{"formula": "TaNbCo6", "sg": "P4/mmm, No. 123", "case": "+1.6% (001) biaxial strain", "xc": "DFT-PBEsol", "length of lattice vector a [Å]": 5.163, "cell length c [Å]": 3.540, "mass per unit volume [g/cm³]": 11.04, "mean nearest-neighbour distance [Å]": 2.541, "smallest first-neighbour distance of niobium [Å]": 2.539, "first-shell Nb bond distance (max.) [Å]": 2.582}
{"formula": "low-cristobalite gallium(III) phosphate", "xc": "DFT-PBE", "atomic volume [Å³ per atom]": 15.0, "observed": "volume = 13.89 Å³/atom (diffraction)"}
{"formula": "Y2Sc3AlN6", "sg": "C2/m, No. 12", "xc": "DFT-PBE", "remark": "doubtful: the gap is so narrow that the bands may be inverted", "hole effective mass (harmonic mean over directions) [m₀]": 0.395}
{"formula": "Au3AsSe3", "sg": "R3c, No. 161", "xc": "DFT-PBEsol", "atomic volume [Å³ per atom]": 22.2}
{"formula": "InGaN2", "sg": "P3m1, No. 156", "xc": "PET-OMat-S (machine-learned potential)", "minimum optical phonon frequency ω_min at the Γ point (imaginary modes negative) [cm-1]": 111.4}
{"formula": "hcp copper", "sg": "P63/mmc, No. 194", "case": "+0.8% (0001) biaxial strain", "xc": "DFT-PBEsol", "atomic volume [Å³ per atom]": 11.5, "observed": "unstrained Cu (Fm-3m): volume = 11.58 Å³/atom (diffraction)"}
{"formula": "trigonal Se", "sg": "P3221", "xc": "LAK", "remark": "doubtful: it includes the strain energy of another functional's geometry", "relative energy vs. the C2/m polymorph [meV atom⁻¹]": -303.7}
{"formula": "Ge7Se6Te", "sg": "C2/m", "case": "at 1.5 GPa", "xc": "MACE-MPA-0 (machine-learned potential)", "atomic volume [Å³ per atom]": 22.7}
{"formula": "AlB2-type yttrium diboride", "case": "+1.5% strain applied along the [1-100] axis", "xc": "rSCAN", "calculated band gap [eV]": 0.00, "observed": "unstrained YB2 (P6/mmm): band gap = 0 eV (metallic, no gap)"}
{"formula": "PtRh2Al3", "sg": "Cmmm, No. 65", "xc": "PET-OMAD-S (machine-learned potential)", "ΔEf [eV atom⁻¹]": -1.05}
{"formula": "wurtzite ZnS", "sg": "P63mc", "case": "+1.5% uniaxial strain along [1-100]", "xc": "GLLB-SC", "me* [m₀]": 0.20, "observed": "unstrained ZnS (P63mc): electron mass = 0.28 m_e (experimental value quoted from Madelung's 1992 compilation)"}
{"formula": "MgCdTe2", "sg": "P4/mmm, No. 123", "xc": "DFT-PBE", "minimum optical phonon frequency ω_min at the Γ point (imaginary modes negative) [cm-1]": 31.09}